crystal	symmetry	case	theory	remark	result	measured
In$_2$GaAlP$_4$	#6	-	r2SCAN	-	calculated lowest direct band-gap energy E$_{dir}$ 1.374 eV	-
CsCl-type ScRu	-	-	LDA	-	electronic DOS in a window of about ±0.4 eV centered on the Fermi energy 0.874 states/eV per atom; isotropic shear modulus μ (Hill approximation) 60.67 GPa; aggregate Young's modulus Y (VRH) 162.6 GPa; elastic stiffness c11 279.7 GPa; elastic stiffness c12 114.0 GPa; elastic stiffness c44 49.15 GPa	Young's modulus 155 GPa (B2)
Sr2OI2	Ibam	+1% biaxial strain in the (100) plane	SCAN+rVV10	-	mean atomic volume 31.7 Å^3/atom	unstrained Sr2OI2 (Ibam): volume 31.09 Å³/atom (173 K, diffraction)
MoPd4	R-3m	-1.5% biaxial strain in the (0001) plane	LDA	-	electronic DOS in a window of about ±0.2 eV centered on the Fermi energy 1.315 states/eV per atom	-
AlZr$_3$	#187	-	MS-PBEl	-	E$_{form}$ -0.11 eV/atom	-
Ga$_3$AlAs$_2$Sb$_2$	#156	ε$_{biax}$ = -2% in the (11$\bar{2}$0) plane	PBEsol	without LO-TO splitting	highest optical phonon frequency at Γ 357 cm^-1	-
BeCu$_2$SnSe$_4$	#82	-	PBEsol	-	elastic stiffness c44 40.32 GPa; Poisson's ratio ν$_H$ in the Hill approximation 0.312; isotropic aggregate V$_P$ 4.423 km s⁻¹; transverse wave speed c$_T$ in a polycrystalline solid 2.310 km s⁻¹; Debye temperature derived from elastic moduli 278.5 K	-
MgPtAgIn	#216	-	PBEsol	-	intrinsic resistivity at 300 K 8.0 uOhm cm	-
Li$_4$SrN$_2$	#141	-	vdW-DF2	-	calculated lowest direct band-gap energy E$_{dir}$ 1.266 eV	-
Ag$_2$MnSiS$_3$Se	#8	-	r2SCAN	-	lowest optical phonon frequency at Γ (imaginary shown as negative) 39.80 cm^-1	-
Hf$_2$PtSe$_4$Te$_2$	#156	-	rVV10	-	elastic stiffness c33 36.19 GPa; elastic stiffness c44 12.18 GPa; Poisson's ratio ν$_H$ in the Hill approximation 0.251	-
NbWTiC$_3$	#156	-	HISS+SOC	-	calculated band gap 0.00 eV	-
TaMoN2	Cmc21	on the lattice of TaNbN2	HSE06	-	calculated band gap 0.00 eV	-
1T-NbTe$_2$	#164	P = 1 GPa	BEEF-vdW	-	mean atomic volume 27.3 Å^3/atom	NbTe2 (C2/m) at ambient pressure: volume 26.20 Å³/atom (diffraction)
PbSnSeS	#25	ε$_{biax}$ = +2% in the (100) plane	PBEsol	-	mean atomic volume 26.8 Å^3/atom	-
K$_2$CaSnO$_4$	#10	-	MACE-MPA-0+D3(BJ) (machine-learned potential)	-	isotropic shear modulus μ (Hill approximation) 46.97 GPa; aggregate Young's modulus Y (VRH) 117.6 GPa; Poisson's ratio ν$_H$ in the Hill approximation 0.252; isotropic aggregate V$_P$ 5.832 km s⁻¹; transverse wave speed c$_T$ in a polycrystalline solid 3.360 km s⁻¹; Debye temperature derived from elastic moduli 450.2 K	-
Sr$_4$Te$_2$BrCl$_3$	#8	-	HSE06	-	calculated band gap 3.83 eV	-
BeCdPo$_2$	#31	-	PBEsol	-	E$_{form}$ -0.07 eV/atom	-
FeRh$_2$In	#123	uniaxially strained by -4.5% along [100], zero transverse strain	HSE06	without LO-TO splitting	highest optical phonon frequency at Γ 278 cm^-1	-
VMoNbC$_3$	#44	-	PBEsol	-	E$_{form}$ -0.35 eV/atom	-
AgLa2Y	P4/mmm	-	OFR2	-	electronic DOS in a window of about ±0.2 eV centered on the Fermi energy 1.175 states/eV per atom	-
CuIrNi$_2$Al$_4$	#25	-	HSE06	-	calculated band gap 0.00 eV	-
InAl2P2Sb	Cm	-	r2SCAN	-	bulk modulus 70 GPa	-
WTaGe$_2$Si$_2$	#38	-	LDA	-	electronic DOS in a window of about ±0.2 eV centered on the Fermi energy 0.252 states/eV per atom	-
AlBAs$_2$	#115	at the lattice parameters of AlBP$_2$	LDA	-	conduction-band effective mass 0.39 m₀	-
B$_3$P$_2$Sb	#115	-	PBE0+SOC	-	calculated lowest direct band-gap energy E$_{dir}$ 1.410 eV	-
Ag$_2$YBiTe$_4$	#10	-	r2SCAN	-	average nearest-neighbor distance at the 6-coordinate Ag site 3.054 Å	-
Hf$_4$NiGe	#97	-	PBEsol	without LO-TO splitting	highest optical phonon frequency at Γ 238 cm^-1	-
KZn4P2As	#123	-	PBEsol+SOC	-	lowest optical phonon frequency at Γ (imaginary shown as negative) -41.41 cm^-1	-
Ta$_5$Cu	#65	-	HSE06	-	electronic DOS in a window of about ±0.2 eV centered on the Fermi energy 0.496 states/eV per atom; isotropic shear modulus μ (Hill approximation) 66.05 GPa; aggregate Young's modulus Y (VRH) 178.3 GPa; Poisson's ratio ν$_H$ in the Hill approximation 0.350; isotropic aggregate V$_P$ 4.282 km s⁻¹; transverse wave speed c$_T$ in a polycrystalline solid 2.058 km s⁻¹	-
Sn$_2$SiGe$_3$	#156	-	HSE06	without LO-TO splitting	highest optical phonon frequency at Γ 359 cm^-1	-
CuNbO$_3$	#12	ε$_{biax}$ = +1.6% in the (001) plane	PBEsol	-	E(ε) − E(0) 1.957 meV per atom; average in-plane normal stress (+ tensile, − compressive) 1.436 GPa	-